1. Al4GaN5 (space group Immm), -1.2% biaxial strain in the (001) plane: r²SCAN+D4 volume per atom 8.2 Å3/atom
2. MgB2C2 (space group Pnnm): WC volume per atom 9.2 Å3/atom
3. MgY2ScP (space group P4/mmm): SCAN+rVV10 volume per atom 28.0 Å3/atom
4. rhombohedral CaNiLiGa (space group #160): GGA-PBEsol volume per atom 18.2 Å3/atom
5. monoclinic Ir₂PtCuAl₂ (space group #5): r²SCAN+rVV10 volume per atom 13.7 Å3/atom
6. monoclinic CaZnSn (space group #12): PET-MAD-S 1.6 (machine-learned potential) volume per atom 23.8 Å3/atom; vs measured: CaZnSn (P63mc): volume = 23.86 Å³/atom (diffraction)
7. tetragonal In₃BN₂P₂ (space group #115), -1.5% biaxial strain in the (001) plane: GGA-PBEsol volume per atom 16.3 Å3/atom
8. monoclinic Pb₆SSe₅ (space group #12), -1% biaxial strain in the (100) plane: HISS volume per atom 28.3 Å3/atom